At the HSE06 level, Sr2TeSeV4O16 (space group C2/m, #12) shows a median energy of the optical transitions of 6.859 eV.

According to r2SCAN, a Sb substitutional on In in fluorite-type AuIn2 (on 1 of 16 sublattice sites) has a density of states within about 0.4 eV of the Fermi level of 0.323 states/eV per atom.

At the MS-PBEl level, NbAu4(101) (space group I4/m, #87) (10.5 Å thick layer) shows a work function of 5.07 eV.

According to PBEsol, the neutral Co vacancy in ScRhCoIn (space group F-43m, #216) (supercell of 32 atoms) has a density of states within about 0.4 eV of the Fermi level of 0.520 states/eV per atom.

At the r2SCAN+D3(BJ)-ATM level, a vanadium substitutional on Ti in LaTiAlGe2 (space group I-4m2, #119) (on 1 of 5 sublattice sites) shows a density of states within about 0.4 eV of the Fermi level of 0.648 states/eV per atom, a spin polarisation near the Fermi level of 1.80 %, a net spin moment of the cell of 1.808 μB and a largest spin moment on one atom of 2.294 μB.

According to r2SCAN+D4, the neutral Cs vacancy (8-fold site) in Cs3CdCl5 (space group I4/mcm, #140) (supercell of 36 atoms) has a net spin moment of the cell of 1 μB and a largest spin moment on one atom of 0.301 μB.

According to r2SCAN+D4, Li4CuNBr2(100) (space group Immm, #71) (7.3 Å thick layer) has an electron affinity of 2.79 eV.

At the PBEsol level, the (010) surface of Pt6Cu5Al (space group Cmmm) (17.6 Å film) shows a surface energy of 2.10 J/m2.

At the r2SCAN level, InGaAl2N4(010) (space group C2/m, #12) (6.0 Å thick layer) shows a work function of 4.78 eV.

According to LDA, HgAl2SnO6 (space group R-3, #148) has a volume of 12.3 Å³/atom.

At the vdW-DF-C09 level, a F substitutional on O (6-fold site) in La2O3 (space group C2/m, #12) (biaxial ε_∥ = -1% on (11-20), doping level 1/18) (remark: doubtful) shows a net spin moment of the cell of 0.055 μB and a largest spin moment on one atom of 0.005 μB.

At the r2SCAN level, neutral Pd on the Mg site (14-fold site) in Mg3Pd4Al (space group I4/mmm, #139) (supercell size: 32 atoms, reference: pure elements) shows a formation energy of 0.73 eV.

According to HSE03, the (11-20) surface of Cs5CuSb2 (space group R-3m) (6.3 Å film) has a computed band gap of 0.37 eV.

At the optB86b-vdW level, KAuSe(010) (space group Cmcm, #63) (16.3 Å thick layer) shows an ionization potential of 4.47 eV.

At the optB88-vdW level, Ca4Zr3TaN8 (space group R-3m, #166) shows a density of states within about 0.4 eV of the Fermi level of 0.133 states/eV per atom.

According to r2SCAN+rVV10+SOC, BeZn2STe2(10-10) (space group P6_3mc, #186) (10.4 Å thick layer) (remark: doubtful: it includes the strain energy of another functional's geometry) has a surface energy of 0.36 J/m2.

According to PBEsol, TiTa2C2(110) (space group C2/c, #15) (4.4 Å thick layer) has a density of states within about 0.2 eV of the Fermi level of 0.440 states/eV per atom.

According to r2SCAN+rVV10, the (100) surface of NaNiO2 (space group Pmmn) (11.2 Å film) has a work function of 4.24 eV.

According to PBEsol, Cl substituting for O in Na2Ba2UO2S4 (space group P-1) (1 in 6) has a substitution energy of 2.50 eV.

According to SOGGA, Sc3Te4(110) (space group C2/m, #12) (7.8 Å thick layer) has a work function of 4.11 eV.

According to PBEsol, a Pb substitutional on Ga in NiGa2O4 (space group I4_1/amd, #141) (on 1 of 8 sublattice sites) has a lattice constant a of 5.980 Å, a lattice constant c of 8.402 Å, a mean distance from the doped site to its 6 nearest neighbours of 2.194 Å and a change in volume per atom of 4.269 %.

At the HSE06 level, a Br substitutional on Cl in Ba4As2ClI (space group P2/m, #10) (on 1 of 4 sublattice sites) shows a substitution energy of 0.19 eV.

According to HSE06, the neutral Ga vacancy (next to 4 N) in GaAl3N3P (space group Cm, #8) (supercell of 32 atoms) (remark: doubtful: the moment doesn't fit the electron count, so bands are partly filled on this k-mesh) has a computed widest gap near the Fermi level of 0.635 eV, a computed gap between filled and empty levels of 0.000 eV, a net spin moment of the cell of 2 μB and a largest spin moment on one atom of 0.459 μB.

According to PBEsol, Hf4PdCu(110) (space group P4/mmm, #123) (11.2 Å thick layer) has a work function of 3.92 eV.

At the PET-MAD-S 1.6 (machine-learned potential) level, SnSi8C (space group Cm, #8) shows a volume of 19.0 Å³/atom.

At the r2SCAN+D3(BJ) level, the neutral Hg vacancy in MgHgS2 (space group I-42d, #122) (supercell size: 40 atoms, reference: pure elements) shows a formation energy of 3.68 eV.

At the PBE0-1/3+SOC level, In4Ga3Sb7 (space group I-4m2) shows a computed widest gap near the Fermi level of 1.059 eV and a computed gap between filled and empty levels of 1.059 eV.

At the MGGAC level, 3R-ScAgO2(11-20) (9.6 Å thick layer) shows an electron affinity of 2.41 eV.

At the SG4 level, Be4SiC3N8 (space group C2, #5) shows a computed band gap of 3.48 eV.

When Na2In2GeSe6 (Cc) is measured, the band gap is 2.47 eV (powder, UV-vis-NIR diffuse reflectance). At the HSE06 level, Na2In2GeSe6 (space group Cc, #9) shows a computed widest gap near the Fermi level of 2.349 eV and a computed gap between filled and empty levels of 2.349 eV.

According to PBEsol, a Co substitutional on Rh in Rh2In9 (space group P2_1/c, #14) (on 1 of 8 sublattice sites) has a substitution energy of 1.25 eV.

According to PET-OMat-S (machine-learned potential), an Au substitutional on Mg in MgScZnIn (space group F-43m, #216) (on 1 of 8 sublattice sites) has a substitution energy of -0.37 eV.